{"compound": "TiMoRe2", "space_group": "Fm-3m", "method": "r2SCAN+rVV10", "bulk modulus B [GPa]": 297}
{"compound": "InAs2Te", "space_group": "P4/mmm", "method": "r2SCAN+rVV10", "bulk modulus B [GPa]": 69}
{"compound": "CaMg2Ni9", "space_group": "R-3m", "method": "DFT-r2SCAN", "bulk modulus B [GPa]": 137}
{"compound": "Na2FeCl4", "space_group": "Pbam", "method": "r2SCAN+U+rVV10", "bulk modulus B [GPa]": 34}
{"compound": "Y4PtCu3", "space_group": "Pmm2", "method": "DFT (LDA)", "bulk modulus B [GPa]": 89}
{"compound": "Mg3HfRh4", "space_group": "P4/mmm", "method": "DFT-r2SCAN", "bulk modulus B [GPa]": 146}
{"compound": "Ti15WSi16", "space_group": "Cm", "method": "DFT-r2SCAN", "bulk modulus B [GPa]": 161}
{"compound": "La3Ga8", "space_group": "Immm", "method": "DFT-r2SCAN", "bulk modulus B [GPa]": 73}
{"compound": "VCr", "space_group": "Pm-3m", "method": "DFT-r2SCAN", "bulk modulus B [GPa]": 137}
{"compound": "NdYTe2", "space_group": "R3m", "method": "r2SCAN+rVV10", "bulk modulus B [GPa]": 65}
{"compound": "MgAl8", "space_group": "I4/mmm", "method": "r2SCAN+rVV10", "bulk modulus B [GPa]": 84}
{"compound": "pyrochlore Nd2Zr2O7", "method": "DFT-r2SCAN", "bulk modulus B [GPa]": 176, "experiment": "bulk modulus = 140 GPa (powder, high-pressure X-ray diffraction)"}
{"compound": "Ag3AsSe4", "space_group": "Pmn21", "method": "DFT-r2SCAN", "bulk modulus B [GPa]": 35}
{"compound": "Sc5Pt2Bi", "space_group": "I4/mcm", "method": "DFT-r2SCAN", "bulk modulus B [GPa]": 78}
{"compound": "Li2SiOS2", "space_group": "Cmc21", "method": "DFT-r2SCAN", "bulk modulus B [GPa]": 31}
{"compound": "Cu6Zn2Ge", "space_group": "P-1", "method": "DFT-r2SCAN", "bulk modulus B [GPa]": 139}
{"compound": "ScNbN2", "space_group": "P4/mmm", "method": "r2SCAN+rVV10", "bulk modulus B [GPa]": 276}
{"compound": "CrTi15N16", "space_group": "Im-3m", "method": "DFT-PBEsol", "bulk modulus B [GPa]": 298}
{"compound": "Ca3Al2P4", "space_group": "C2/c", "method": "DFT-r2SCAN", "bulk modulus B [GPa]": 62}
{"compound": "HfFe6Ga6", "space_group": "Immm", "method": "DFT-r2SCAN", "bulk modulus B [GPa]": 137}
{"compound": "Mg2HfSn(SO4)6", "space_group": "R3", "method": "DFT-r2SCAN", "bulk modulus B [GPa]": 40}
{"compound": "Ni7Ge", "space_group": "Fm-3m", "method": "DFT-r2SCAN", "bulk modulus B [GPa]": 208}
{"compound": "Sc4GeTe4", "space_group": "C2/m", "method": "DFT-r2SCAN", "bulk modulus B [GPa]": 48}
{"compound": "W3I7", "space_group": "P21/c", "method": "DFT-r2SCAN", "bulk modulus B [GPa]": 4}